DFT results

[r²SCAN+D4] alpha-molybdenum trioxide: D_calc = 4.76 g/cc, decomposition energy ΔE_d (compound minus competing phases) = 26 meV atom⁻¹; vs experiment: density = 4.71 g/cm³ (molybdite, 299 K, X-ray density)
[HSE06] ordered In0.25Ga0.75N (space group Pmn2_1, No. 31): calculated electronic band gap = 2.4 eV; vs experiment: In0.25Ga0.75N (alloy, wurtzite, P63mc): band gap = 2.71 eV (film, spectroscopic ellipsometry)
[r2SCAN] DyMnB4 (space group Pbam, No. 55): atomic volume = 10 Å³/atom
[an optimally tuned hybrid (PBE-based)] SrHg3B4O10 (space group P1): tuned fraction of short-range exact exchange = 28.9 %, spread of the Wannier function used for tuning = 1.22 Å²